DFT results

Calculations on a nanosheet of ordered Sn0.5Ge0.5O (uniaxial strain of -1.2% parallel to the shortest primitive vector) with MACE-MPA-0 (machine-learned potential) yield an energy difference ΔE with respect to the unstrained lattice of 0.393 meV per atom and a 2D uniaxial stress σ (positive in tension) of -0.334 N/m.
With rSCAN, we obtain for MnP-type PtGe in Pnma, #62 (biaxially strained by +2.25% in the (001) plane, cell otherwise fixed) a mean density of states in a window of roughly ±0.2 eV centred on EF of 0.238 states/eV per atom.
With PBEsol, we obtain for α-cristobalite SiO2 in P4_32_12, #96 (under 2.5 GPa) a CBM effective mass of 0.49 mₑ. Experimentally, SiO2 (amorphous) has an electron mass of 0.5 m_e (film, tunnelling effective mass, thermally grown thin oxide, Fowler-Nordheim tunnelling).
With LDA, we obtain for rocksalt InP an average volume per atom of 20.2 Å^3/atom. When InP (F-43m) is measured, the volume is 25.03 Å³/atom (diffraction).
With LDA, we obtain for zincblende GaAs an average volume per atom of 22.3 Å^3/atom. Measurements on it find a volume of 22.59 Å³/atom (diffraction).
With PBE, we obtain for rhombohedral Sc5Al2N7 in R-3m, #166 (constrained to the Sc5Ga2N7 lattice) an average nearest-neighbour interatomic distance of 2.212 Å and an average distance from the Al site to its 6 nearest neighbors of 2.155 Å.
Calculations on tetragonal LuTaO4 in I-4m2, #119 with PBEsol yield a crystal density of 8.320 g/cm³, an average nearest-neighbour interatomic distance of 2.002 Å, a unit-cell edge length a of 3.968 Å, a lattice constant c of 10.64 Å and an average distance from the Lu site to its 6 nearest neighbors of 2.187 Å. In the lab, LuTaO4 (phase not stated) shows a density of 9.75 g/cm³.
Calculations on monoclinic CuSbBr4 in P2/m, #10 with HSE03 yield a calculated Eg (direct) of 1.717 eV.
With PBE, we obtain for orthorhombic Al4P3N in Amm2, #38 (remark: doubtful) a VRH shear modulus G of 46.94 GPa, an aggregate Young's modulus Y (VRH) of 120.5 GPa, a νH of 0.284, a calculated Vickers hardness (empirical relation) of 7.088 GPa, a speed of sound (longitudinal, polycrystalline) of 7.894 km s⁻¹ and a transverse wave speed cT in a polycrystalline solid of 4.337 km s⁻¹.
With r2SCAN, we obtain for a nanosheet of ordered W0.5Mo0.5STe a valence band maximum below the vacuum level of 5.24 eV.
With SevenNet-l3i5 (machine-learned potential), we obtain for hexagonal Sc2CoSiN4 in P-6m2, #187 an enthalpy of formation of -0.82 eV/atom.
With PBEsol, we obtain for tetragonal SrFeNO2 in P4/mmm, #123 (under 7.5 GPa) a unit-cell edge length a of 3.865 Å, a lattice constant c of 3.518 Å, a crystal density of 5.988 g/cm³, an average nearest-neighbour interatomic distance of 1.999 Å, a shortest O–neighbor distance in the first coordination shell of 1.932 Å and a maximum distance from O to its first-shell neighbors of 1.932 Å.